Calculated properties

GGA-PBEsol run on Ag5Sn in C2/m finished: cell volume per atom = 17.6 Å^3/atom
vdW-DF3-opt1 run on Ba₃O₆Y₂ in No. 139, (101) face, 12.8 Å thick film finished: electron affinity (EA) = 1.69 eV
optB88-vdW run on Al₃CoNiRh in No. 156 finished: density of states within about 0.2 eV of the Fermi energy = 0.697 states/eV per atom, maximum spin magnetic moment on a single atom = 0.000 Bohr magnetons
r²SCAN run on GaAl3N4 in P-4m2, neutral Al vacancy (site 1 of 2), 32-atom cell finished: calculated width of the largest electronic gap close to EF = 2.481 eV, calculated highest occupied to lowest unoccupied eigenvalue gap = 0.000 eV [experimental value: Al0.75Ga0.25N (alloy, wurtzite, P63mc): band gap 5.25 eV (film, 300 K, deep-UV photoluminescence)]
r2SCAN+SOC run on BiPdSe in No. 156, neutral Se vacancy (V_Se), periodic cell with 27 atoms finished: density of states within about 0.4 eV of the Fermi energy = 0.432 states/eV per atom
HSE run on Pb₂S₃Sn in No. 59, (010) face, 12.4 Å thick film finished: mean nearest-neighbour distance = 2.696 angstrom, separation of the film's two opposite outermost atomic planes = 10.51 angstrom, minimum nearest-neighbour distance = 2.632 angstrom
r²SCAN run on Ru3Rh in P63/mmc, Cu substituting for Ru, 1 in 18 finished: density of states within about 0.4 eV of the Fermi energy = 0.908 states/eV per atom
mBEEF run on Al₆IrSi₂ in No. 189, (101̄0) face, 17.3 Å thick film finished: density of states within about 0.2 eV of the Fermi energy = 0.207 states/eV per atom
r²SCAN run on zinc-blende BP in F-43m, Cu substituting for B, 3.7% Cu (remark: doubtful) finished: M_tot per cell = 0.296 Bohr magnetons, maximum spin magnetic moment on a single atom = 0.050 Bohr magnetons
r2SCAN+D3(BJ)-ATM run on Mg3Pd12Ag in P4/mmm, neutral Pd vacancy (site 2 of 5), 32-atom cell, from the pure elements finished: formation energy = 1.20 eV
HSE run on CuZn₆Zr₂, (0001)-oriented film, approximately 11 Å thick, indexed in the ordered unit cell, with Hg on the outermost Zn sites finished: work function φ = 4.51 eV
GGA-PBEsol run on Ga2BAs2Sb in Cm, Zn substituting for B, 1 in 5 finished: energy of substitution = -0.26 eV
MACE-MPA-0 (machine-learned potential) run on Al₂GaLi₃O₆ in No. 8 finished: bulk modulus B0 = 85 GPa
r²SCAN run on Bi₂Pb₃S₆ in No. 2, neutral S vacancy (V_S) (site 1 of 7), periodic cell with 44 atoms finished: calculated width of the largest electronic gap close to EF = 0.669 eV, calculated highest occupied to lowest unoccupied eigenvalue gap = 0.029 eV
HISS run on ordered Hf₀.₈₇₅Zr₀.₁₂₅N in No. 2 finished: density of states within about 0.4 eV of the Fermi energy = 0.263 states/eV per atom
HSE run on CuRh₄Sb₃Sr₂ in No. 115, neutral Sr vacancy (V_Sr), periodic cell with 30 atoms finished: density of states within about 0.4 eV of the Fermi energy = 0.487 states/eV per atom
GGA-PBEsol run on TaRh2, (001) film, about 12 Å thick, with Ir for the outermost Rh finished: work function φ = 4.25 eV
HISS run on NiSb2O6 in P42/mnm finished: magnetic moment per atom = 0.22 Bohr magnetons per atom
r²SCAN run on InPd₃ in No. 221, Mo replacing In (Mo_In), 1/8 substitution finished: unit-cell parameter a = 3.991 angstrom, average nearest-neighbor distance at the 12-coordinate dopant site = 2.756 angstrom, change in cell volume per atom = -1.098 %
SevenNet-l3i5 (machine-learned potential) run on Pd₇PtSn in No. 42 finished: polycrystalline transverse sound velocity = 1.900 km/s, elastic Debye temperature θD = 253.2 K
HSE run on LiORb in No. 62, (100) face, 9.7 Å thick film finished: calculated band-gap energy = 1.96 eV
HSE run on C₃N₆Y₂ in No. 12, Cl replacing N (Cl_N) (site 3 of 3), 2.78% Cl substitution finished: unit-cell parameter a = 14.38 angstrom, lattice constant b = 3.852 angstrom, c = 5.225 angstrom, avg. dopant–NN distance = 2.552 angstrom, change in cell volume per atom = 2.582 %
r2SCAN+SOC run on ordered Ta₀.₅Nb₀.₅W₃ in No. 44 finished: calculated band-gap energy = 0.00 eV
r²SCAN run on AuTa₄, (001)-oriented film, roughly 11 Å in thickness, a {110} face of the cubic parent, outermost tantalum substituted with niobium finished: work function φ = 4.63 eV